Computed values

| Compound | Space group | Method | Atomic volume [Å3/atom] | experiment |
|---|---|---|---|---|
| SrNiSi3 | I4mm | r²SCAN | 17.0 | - |
| NaGaI4 | Pmn21 | r²SCAN+rVV10 | 39.9 | - |
| bismuth selenide chloride | Pnma | r²SCAN+rVV10 | 27.3 | - |
| Li2TaP2 | P-3m1 | r²SCAN | 15.4 | - |
| Heusler Ru2TiGa | - | r²SCAN | 13.9 | - |
| alpha-tricadmium tellurate | - | r²SCAN | 12.6 | - |
| CsGaAs | P-6m2 | r²SCAN | 33.0 | - |
| LaRuSi3 | I4mm | r²SCAN | 18.1 | - |
| ScZr2Ge | Cmcm | PBEsol | 20.7 | - |
| CaGeN2 | I-42d | LDA | 12.6 | - |
| ice VIII (dihydrogen monoxide) | - | rev-vdW-DF2 | 6.3 | volume = 6.20 Å³/atom (diffraction) |
| Ba3Rh4 | Immm | r²SCAN | 28.0 | - |
| potassium tetrabromopalladate | P4/mmm | r²SCAN+rVV10 | 32.5 | volume = 33.79 Å³/atom (diffraction) |
| Zn2InGe2As5 | C2221 | r²SCAN+rVV10 | 23.4 | - |
| RbBiTe2 | R-3m | r²SCAN | 39.2 | - |
| RbBiZnTe3 | Cmcm | r²SCAN+rVV10 | 34.5 | - |
| PtTe | R-3m | r²SCAN+rVV10 | 24.3 | volume = 22.65 Å³/atom (diffraction) |
| strontiofluorite (strontium difluoride) | - | r²SCAN | 16.2 | volume = 15.54 Å³/atom (diffraction) |
| CuPtO2 | C2/m | r²SCAN | 13.4 | - |
| Hg2GeO4 | Fddd | HSE06 | 15.8 | volume = 14.35 Å³/atom (diffraction) |
| mercury(II) chromate | C2/c | r²SCAN+rVV10 | 13.5 | - |
| MgIr | Pm-3m | r²SCAN | 14.7 | - |
| Pb2O(IO3)2 | Pc | r²SCAN+rVV10 | 17.2 | - |
| NaPd5 | P6/mmm | PBEsol | 17.2 | - |
| Y2PBr2 | P-3m1 | r²SCAN+rVV10 | 27.0 | - |
| ThAu2Si2 | I4/mmm | r²SCAN+rVV10 | 19.0 | - |
| Li2MgSnTe4 | I-42m | r²SCAN | 32.7 | - |
| barium tellurite | R3m | r²SCAN | 17.6 | BaTeO3 (P21/m): volume = 18.76 Å³/atom (diffraction) |
| NiAuSb2 | P-3m1 | r²SCAN | 20.4 | - |
| MgAl2Te2Se2 | R-3m | r²SCAN+rVV10 | 27.7 | - |
| TlInSeS | P63/mmc | r²SCAN+rVV10 | 25.2 | - |
| lanthanum nickel borocarbide | I4/mmm | r²SCAN | 11.6 | - |